{"formula": "hexagonal Al8H8Mo3N16Nb(0001) slab", "sg": "No. 194", "xc": "DFT-r2SCAN", "adsorption energy of H2O by r2SCAN [eV]": -0.15}
{"formula": "monoclinic P3Sr", "sg": "No. 12", "xc": "r2SCAN+rVV10", "density [g/cm³]": 3.42, "energy above competing phases [meV/atom]": -41, "cohesive energy [eV/atom]": 3.94, "states at Fermi level [per eV per atom]": 0.01}
{"formula": "tetragonal GaPt", "sg": "No. 123", "xc": "DFT-r2SCAN", "energy of formation [eV/atom]": -0.51, "measured": "GaPt (P213): formation enthalpy -114.6 kJ/mol (298 K, direct synthesis calorimetry)"}
{"formula": "MnZn15Ge16SbAs24P7", "sg": "P1", "xc": "DFT-r2SCAN", "density [g/cm³]": 5.08, "energy above competing phases [meV/atom]": 20, "cohesive energy [eV/atom]": 3.08, "states at Fermi level [per eV per atom]": 0.00}
{"formula": "rhombohedral FeN2Ti", "sg": "No. 166", "xc": "DFT-r2SCAN", "largest atomic moment [μB]": 3.50, "magnetisation [T]": 0.00, "size of the spin polarisation at Fermi level [%]": 0.00, "lead of parallel spins over the best other order [meV per magnetic atom]": -37}
{"formula": "Y5Ni10Cu2", "sg": "Imm2", "xc": "DFT-PBEsol", "bulk modulus [GPa]": 124}
{"formula": "SrHf12S8", "sg": "P2/m", "xc": "r2SCAN, harmonic", "lowest optical phonon at Γ (negative if imaginary) by r2SCAN [cm⁻¹]": 37, "highest phonon at Γ without the LO shift by r2SCAN [cm⁻¹]": 365, "lowest phonon among the waves that double the cell (negative if imaginary) by r2SCAN [cm⁻¹]": 16, "most imaginary phonon (negative, or 0 if there is none) by r2SCAN [cm⁻¹]": 0, "top of the phonon spectrum by r2SCAN [cm⁻¹]": 366, "mean phonon frequency by r2SCAN [cm⁻¹]": 183}
{"formula": "BiCu2SbS4", "sg": "Pmn21", "xc": "r2SCAN+D4", "net moment [μB/atom]": 0.00}
{"formula": "NbFe2", "sg": "Fd-3m", "case": "(311) surface", "xc": "DFT-r2SCAN", "surface energy [J/m2]": 2.67}
{"formula": "ThNbC2", "sg": "Pnma", "xc": "DFT-PBEsol", "energy of formation [eV/atom]": -0.47}
{"formula": "orthorhombic B2Li3N2", "sg": "No. 71", "xc": "r2SCAN+rVV10", "density [g/cm³]": 2.15, "energy above competing phases [meV/atom]": 98, "cohesive energy [eV/atom]": 4.65, "states at Fermi level [per eV per atom]": 0.10}
{"formula": "trigonal Ba2F6Ni", "sg": "No. 164", "xc": "r2SCAN+U+rVV10", "remark": "the magnetic order is undecided", "net moment [μB/atom]": 0.00}
{"formula": "double perovskite tricalcium tungstate(0 0 1) slab", "xc": "HSE06, as a correction to r2SCAN", "remark": "from the mean of two faces 0.9 eV apart; about 1.6 eV less on a face of like energy", "electron affinity by HSE06 [eV]": 1.76, "ionisation energy by HSE06 [eV]": 6.52}
{"formula": "orthorhombic Ca7Ge6Zn4", "sg": "No. 65", "xc": "DFT-r2SCAN", "bulk modulus [GPa]": 53}
{"formula": "tetragonal Ba6Lu2O18Ta3Tl", "sg": "No. 87", "xc": "HSEsol", "theoretical band gap [eV]": 4.42}
{"formula": "KLa3SnTe3", "sg": "P21/m", "xc": "r2SCAN+rVV10", "volume [Å³/atom]": 36.7}